Computed values

Formula & Space group & System & Theory & Remark & Result & observed \\
\hline
Cs$_2$Ni$_3$P$_2$Cl$_2$ & Fmm2, no. 42 & under an applied pressure of 2 GPa & GGA-PBEsol & - & a 5.984 angstrom; cell parameter along the b axis 13.17 angstrom; lattice parameter c 10.21 angstrom; mass per unit volume 4.746 g/cc; average nearest-neighbor distance ⟨d$_{NN}$⟩ 2.458 angstrom; mean distance d$_{avg}$ of the 3 nearest atoms from the Cl site 2.287 angstrom & - \\
titanium dioxide(B) & C2/m, no. 12 & +1.5% (100) biaxial strain & GGA-PBEsol & doubtful & harmonic mean of the directional hole effective masses 3.129 m_e & unstrained TiO2 (anatase, I41/amd): hole mass 0.8 m_e \\
La$_2$NP & R$\bar{3}$m, no. 166 & +1% (0001) biaxial strain & PET-OMAD-S (machine-learned potential) & without LO-TO splitting & ω$_{max}$(Γ) 396 cm-1 & - \\
MnFe$_2$Pd$_3$Ni$_6$ & Pmm2, no. 25 & +0.8% (001) biaxial strain & vdW-DF-C09 & - & net magnetization 1.18 μB per atom & - \\
wurtzite InN & P63mc & - & GFN1-xTB (tight binding) & - & elastic stiffness constant C$_{44}$ 22.86 GPa; ν$_H$ 0.335; hardness (Vickers, empirical estimate) 4.314 GPa; longitudinal sound speed in the polycrystalline material 4.326 km/s; v$_t$ (polycrystal) 2.157 km/s; Θ$_D$ (elastic) 278.0 K & nanoindentation hardness 8.8 GPa (295 K, nanoindentation on the basal faces), Debye temperature 660 K (wurtzite, calorimetric, calorimetry); InN (P63mc): C44 55 GPa (film, grazing-incidence inelastic x-ray scattering) \\
PrCr12C6 & R-3m & - & GGA-PBE & 4f levels left out & calculated band gap on the k-point mesh, which may exceed the true gap (0 if below 0.1 eV) 0.00 eV & - \\
2H-germanium & - & - & GGA-PBEsol & - & average volume per atom 22.8 Å³ per atom & Ge (Fd-3m): volume 22.64 Å³/atom (298 K, diffraction) \\
Cd$_2$Zn$_6$S$_5$Se$_3$ & P3m1, no. 156 & biaxially strained by +1.5% in the (11$\bar{2}$0) plane, cell otherwise fixed & GGA-PBEsol & - & harmonic mean of the directional hole effective masses 0.354 m_e; strain energy per atom 4.249 meV atom⁻¹; average in-plane stress (tensile positive) 2.257 GPa & - \\
θ-tantalum nitride & P$\bar{6}$m2, no. 187 & +3.6% uniaxial deformation along [0001], cell otherwise fixed & GGA-PBEsol & - & lowest ω$_{opt}$(Γ) (< 0 if imaginary) 483.9 cm-1 & - \\
ε-Cu3Sn & Pmmn & +2.4% biaxial strain in the (001) plane & SevenNet-l3i5 (machine-learned potential) & - & strain energy per atom 4.458 meV atom⁻¹; average in-plane stress (tensile positive) 2.002 GPa & - \\
SnZnS$_2$ & P4mm, no. 99 & - & vdW-DF-cx & - & N(E) within ~0.2 eV of E$_F$ 0.180 states/eV per atom; average Fermi velocity 4.460 10⁵ m/s & - \\
HfNbN$_2$ & P$\bar{6}$m2, no. 187 & - & GGA-PBE & - & N(E) within ~0.2 eV of E$_F$ 0.349 states/eV per atom; average Fermi velocity 4.528 10⁵ m/s & - \\
Al$_2$ZrO$_5$ & Cmcm, no. 63 & biaxially strained by +3% in the (001) plane, cell otherwise fixed & r²SCAN & - & harmonic mean of the directional hole effective masses 1.114 m_e; strain energy per atom 26.15 meV atom⁻¹; average in-plane stress (tensile positive) 11.74 GPa & - \\
WPI & P$\bar{6}$m2, no. 187 & - & r²SCAN & - & total DOS at the Fermi energy 0.604 states/eV per atom & - \\
W2S3Se & - & sheet & r²SCAN & - & calculated smallest valence-to-conduction band gap at the same k-point 2.044 eV & - \\
cubic cesium lead fluoride & - & under uniaxial strain of +0.5% in the [111] direction & PBE+D3(BJ) & - & average volume per atom 23.4 Å³ per atom & unstrained CsPbF3 (Pm-3m): volume 21.77 Å³/atom (diffraction) \\